Simulation summary

Na3CuI4 (P-43m) by MACE-MPA-0 (machine-learned potential) => bulk modulus K 16 GPa
Pd (Fm-3m) by optB88-vdW => bulk modulus K 175 GPa; vs expt.: bulk modulus 193.06 GPa (cubic, 298 K)
CdHgTe2 (P-4m2), at 2 GPa by PBEsol => lattice parameter a 4.540 angstrom, lattice parameter c 6.399 angstrom, volumetric mass density 7.155 g/cc, mean nearest-neighbor separation 2.774 angstrom, min. Hg–1NN distance 2.782 angstrom, maximum first-shell bond length around mercury 2.782 angstrom
face-centered cubic Nb by PBE => average volume per atom 18.7 Å3/atom; vs expt.: Nb (Im-3m): volume 17.98 Å³/atom (diffraction)